As measured, NdCuOTe (P4/nmm) has a band gap of 2.26 eV (293 K, optical absorption edge). tetragonal NdCuOTe (#129) was studied in HSE06 hybrid DFT (remark: 4f levels left out), where its theoretical bandgap equals 2.26 eV.
rhombohedral CaSb2Te4 (#166) was studied in derived from AMSET without the carriers' screening of phonons (r2SCAN's bands fitted to HSE06's, with spin-orbit coupling), and from the phonons' Boltzmann equation (r2SCAN+rVV10), where its maximum p-type thermoelectric figure of merit at 600 K (κ_L scaled from 300 K) equals 0.206.
As measured, TbNb6Sn6 (P6/mmm) has a volume of 21.12 Å³/atom (293 K, diffraction). TbNb6Sn6 (P6/mmm) was studied in r2SCAN meta-GGA, where its mean atomic volume equals 21.4 Å3/atom.
Within r2SCAN meta-GGA, cubic YPd3Se4 (#223) is found to have a magnetic moment of 0.00 Bohr magnetons per atom.